First-principles data

Hf2TiCrN4 (Imma); PBEsol+DMFT; calculated band gap E<sub>g</sub> 0.00 eV
AuCu6In (P-6m2); PET-OMat-S (machine-learned potential); formation energy from the elements -0.01 eV/atom
Nb5 Ni1 (Cmmm, No. 65); PBEsol; density of states within about 0.2 eV of the Fermi energy 0.987 states/eV per atom
Cd1 Hg3 S3 Se1 (R3m, No. 160); r²SCAN+rVV10 (remark: doubtful: it includes the strain energy of another functional's geometry); formation energy from the elements -0.26 eV/atom
Cl1 In1 Se1 (Pmmn, No. 59); HSE06+D3; mean atomic volume 26.5 Å^3/atom
Au1 Mg3 Rh4 (I4/mmm, No. 139); BEEF-vdW (remark: doubtful: it includes the strain energy of another functional's geometry); formation energy from the elements -0.32 eV/atom
L12 Ag<sub>3</sub>In; WC; density of states within about 0.2 eV of the Fermi energy 0.295 states/eV per atom; ⟨v<sub>F</sub>⟩ 12.22 10⁵ m/s
pyrochlore Y<sub>2</sub>Ru<sub>2</sub>O<sub>7</sub>, -3% biaxial (001) strain at constant perpendicular cell length; r²SCAN; magnetization M 0.36 μB per atom
At2 Sn1 (R-3m, No. 166), lattice parameters set to PbAt<sub>2</sub> values; r²SCAN+rVV10+SOC; directional harmonic mean hole mass ⟨1/m<sub>h</sub>*⟩⁻¹ 0.268 m_e
Al4N3P (Amm2); HSE06 (remark: doubtful); calculated band gap E<sub>g</sub> 0.21 eV
CoPdAu2In (P3m1), +1% uniaxial strain along [0001]; PBEsol; mean atomic volume 17.6 Å^3/atom
Rb3VCO8 (Cm); PET-MAD-S 1.6 (machine-learned potential) (remark: without LO-TO splitting); maximum zone-center phonon frequency (no LO-TO splitting) 1555 cm^-1
Ta2IrO6 (P-3m1); SevenNet-l3i5 (machine-learned potential); bulk modulus K 195 GPa
Cu2 I1 N1 (P-6m2, No. 187); SevenNet-0 (machine-learned potential) (remark: without LO-TO splitting); maximum zone-center phonon frequency (no LO-TO splitting) 728 cm^-1
Al1 Na1 S4 Si1 (I-4, No. 82), lattice parameters set to AgAlSiS<sub>4</sub> values; HSE06; calculated lowest direct bandgap 5.022 eV
In4GaScSb6 (Pmm2); PBEsol; mean atomic volume 33.7 Å^3/atom
Cu2ZnSnS4 (Aem2); PBEsol; calculated band gap E<sub>g</sub> 0.00 eV
Al2 As3 In4 N3 (P3m1, No. 156); HSE06; density of states within about 0.4 eV of the Fermi energy 0.079 states/eV per atom
Sr2Sc2O5 (P4/mmm), -3% uniaxial strain along [100]; vdW-DF2; strain energy 0.167 meV/atom; applied uniaxial stress (σ > 0 for tension) -0.303 GPa
tetragonal Mo<sub>2</sub>N; r²SCAN; a-axis length 4.260 Å; unit-cell edge length c 7.937 Å; density ρ 9.494 g cm⁻³; ⟨d<sub>NN</sub>⟩ 2.092 Å; d<sub>min</sub>(N–first shell) 2.092 Å; distance from N to its farthest first-shell neighbor 2.133 Å; vs experiment: a = 4.2, c = 8 Å (diffraction), density 9.3 g/cm³ (β, tetragonal)
Cl6 Ga1 Ti1 (R-3, No. 148); r²SCAN; lowest q = 0 optical phonon frequency ν<sub>opt</sub> (minus sign if imaginary) 84.55 cm^-1
Al3 As2 Cu1 Te2 (P-4m2, No. 115); HSE06 (remark: doubtful); directional harmonic mean hole mass ⟨1/m<sub>h</sub>*⟩⁻¹ 0.329 m_e
Ag3 Y4 Zn1 (P4/mmm, No. 123); PBEsol; density of states within about 0.2 eV of the Fermi energy 0.733 states/eV per atom
Fe4 Nb1 Rh1 (F-43m, No. 216), magnetic configuration: parallel; PBEsol+SOC; magnetization M 1.04 μB per atom
Ga2 In2 N5 Sc1 (Immm, No. 71); PBEsol; electron effective mass m* 0.26 m_e
Mo1 Rh2 Ta1 (P4/mmm, No. 123), under 5 GPa pressure; PBEsol; density of states within about 0.4 eV of the Fermi energy 0.694 states/eV per atom
TiV3W8 (P-4m2); PET-OMat-S (machine-learned potential); bulk modulus K 211 GPa
Al5 Co2 Ni1 Pt2 (Amm2, No. 38), uniaxial strain ∥ [010]: +2.4%, transverse dimensions constant; HSE06; magnetization M 0.27 μB per atom
Ir3 Si2 Y1 (P6/mmm, No. 191); r²SCAN; formation energy from the elements -1.01 eV/atom
C<sub>8</sub>H<sub>8</sub>BrNSe<sub>2</sub> (P2<sub>1</sub>, No. 4), under 2 GPa pressure; r²SCAN+D3(BJ); mean atomic volume 11.2 Å^3/atom
La1 Mg1 P1 S1 (R-3m, No. 166); PET-MAD-S 1.6 (machine-learned potential); C<sub>44</sub> 36.84 GPa; Hill-averaged Poisson ratio 0.299; longitudinal wave velocity of the polycrystalline aggregate 4.908 km/s; polycrystalline transverse sound velocity 2.626 km/s; Θ<sub>D</sub> (elastic) 299.4 K
P1 Sn1 Te3 (P-1, No. 2); r²SCAN; formation energy from the elements 0.02 eV/atom